Computed values

hybrid DFT (HSE06) run on (010)-oriented Al1 O4 W1 surface (space group P21/c, monoclinic), film thickness 9.0 Å (remark: doubtful: it includes the strain energy of another functional's geometry) finished: surface energy = 0.92 J/m2
hybrid DFT (HSE06) run on Ge1 Ir2 La1 Sn1 (space group P4/nmm, tetragonal) finished: density of states within about 0.4 eV of the Fermi level = 0.448 states/eV per atom
DFT (r2SCAN) run on Ge1 Si5 Ta1 Ti2 (space group P1, triclinic) finished: volume = 14.4 Å³/atom
optB88-vdW run on TaPd6Bi (space group P4/mmm), neutral Pd vacancy (next to 8 Pd and 4 Ta), 32-atom cell finished: density of states within about 0.4 eV of the Fermi level = 0.552 states/eV per atom
DFT (PBEsol) run on O1 Ti12 Zr6 (space group R-3m, rhombohedral) finished: density of states within about 0.4 eV of the Fermi level = 1.192 states/eV per atom
WC run on Ga1 O4 Ta1 (space group C2/m, monoclinic) finished: calculated band gap = 3.71 eV [experiment: Ga1 O4 Ta1 (P2/c): band gap 4.61 eV (powder, diffuse reflectance)]
r²SCAN+SOC run on Mo9PtNiCu (space group P4mm), Nb substituting for Mo (next to 8 Mo and 4 Ni), 1 in 36 (remark: doubtful: it includes the strain energy of another functional's geometry) finished: substitution energy = -0.08 eV
DFT (PBEsol) run on O6 Ti2 W1 (space group C222, orthorhombic), Nb-on-W substitution (NbW), site fraction 1/4 (remark: doubtful) finished: substitution energy = -2.84 eV
DFT (PBEsol) run on Cu1 Pt1 W1 (space group P4/nmm, tetragonal) finished: formation energy = -0.17 eV/atom
DFT (PBEsol) run on Ba2 Cu1 Ga3 Ge4 (space group P-4m2, tetragonal), La-on-Ba substitution (LaBa), dopant: La, 25% finished: lattice constant a = 4.606 Å, lattice constant c = 9.894 Å, mean distance from the doped site to its 18 nearest neighbours = 3.437 Å, change in volume per atom = -1.689 %
hybrid DFT (HSE06) run on Fe1 Ga4 Mn4 Ni4 Ru3 (space group P-43m, cubic) (remark: doubtful) finished: formation energy = -0.34 eV/atom
DFT (PBEsol) run on As1 Ti2 (space group P31m, trigonal), neutral As-site vacancy (VAs) (site 2 of 2), 54-atom host supercell finished: density of states within about 0.4 eV of the Fermi level = 0.841 states/eV per atom
hybrid DFT (HSE06) run on Rh8Ni (space group I4/mmm), (110) surface, 5.6 Å film finished: work function = 4.88 eV
hybrid DFT (HSE06) run on Ta3VW4 (space group P4/mmm), (110) surface, 6.7 Å film finished: calculated band gap = 0.00 eV
DFT (PBEsol) run on (10-10)-oriented Ga3 N2 P1 surface (space group P31m, trigonal), film thickness 5.1 Å finished: calculated smallest direct gap = 1.091 eV
hybrid DFT (HSE06) run on Ba2 In1 Sr1 (space group P4mm, tetragonal), neutral Sr-site vacancy (VSr), supercell size: 32 atoms, reference: pure elements (remark: doubtful: it includes the strain energy of another functional's geometry) finished: formation energy = 1.59 eV
DFT (LDA) run on N2 Y3 (space group R-3m, rhombohedral), neutral interstitial N (N_i), 35-atom host supercell finished: density of states within about 0.4 eV of the Fermi level = 0.534 states/eV per atom
DFT (LDA) run on Ni2 Pt1 Ru1 (space group P4/mmm, tetragonal) (remark: doubtful: it includes the strain energy of another functional's geometry) finished: formation energy = 0.03 eV/atom
DFT (r2SCAN) run on Ni4Cu5 (space group I4/mmm), (100) surface, 11.2 Å film finished: surface energy = 2.05 J/m2
DFT (r2SCAN) run on Ag1 Mg1 Sn1 (space group I4/mmm, tetragonal) (remark: doubtful) finished: density of states within about 0.2 eV of the Fermi level = 0.366 states/eV per atom
DFT (PBEsol) run on CuAu-I-type GaAs0.5Sb0.5, neutral Ga-site vacancy (VGa), 32-atom host supercell finished: calculated gap between filled and empty levels = 0.000 eV
hybrid DFT (HSE06) run on MnIr4 (space group I4/m), (001) surface, 7.6 Å film (remark: not the ground state) finished: magnetic moment = 0.61 μB/atom
DFT (PBEsol) run on Au1 La1 Pt1 Si2 (space group P4/nmm, tetragonal) finished: calculated band gap = 0.00 eV
r²SCAN+rVV10 run on Cl1 Fe1 Mo1 O4 (space group P4/nmm, tetragonal) (remark: not the ground state) finished: calculated band gap = 1.35 eV
DFT (r2SCAN) run on AgPt3AlGa (space group Pmc21) finished: density of states within about 0.4 eV of the Fermi level = 0.301 states/eV per atom, energy of mixing from Ag4AlGa and Pt4AlGa in the Pmc21 structure = -61.57 meV/atom
TM run on Ba2 Bi1 O6 Sn1 (space group Fm-3m, cubic), neutral Sn-site vacancy (VSn), supercell size: 40 atoms, reference: pure elements (remark: doubtful: it includes the strain energy of another functional's geometry) finished: formation energy = 5.40 eV
HISS run on Pd2 Zn7 Zr3 (space group C2/m, monoclinic), neutral Zr-site vacancy (VZr) (20-fold site), 36-atom host supercell finished: density of states within about 0.4 eV of the Fermi level = 0.648 states/eV per atom
DFT (PBEsol) run on MgCo5Ga4 (space group P4/mmm) finished: volume = 11.8 Å³/atom
r²SCAN+rVV10 run on Pt3 Se10 Zr2 (space group P-3m1, trigonal), Cl-on-Se substitution (ClSe) (site 4 of 5), site fraction 1/30 finished: density of states within about 0.4 eV of the Fermi level = 0.174 states/eV per atom
hybrid DFT (HSE06) run on (11-20)-oriented Ba1 Ge1 O6 Os1 surface (space group P312, trigonal), film thickness 7.7 Å finished: electron affinity = 4.52 eV
TASK run on Ge2 Ir1 Ti2 (space group P4/mnc, tetragonal) finished: calculated band gap = 0.00 eV
hybrid DFT (HSE06) run on Cr1 Mo1 N4 Ta2 (space group P-6m2, hexagonal), Sn-on-Cr substitution (SnCr), site fraction 1/4 finished: density of states within about 0.4 eV of the Fermi level = 0.254 states/eV per atom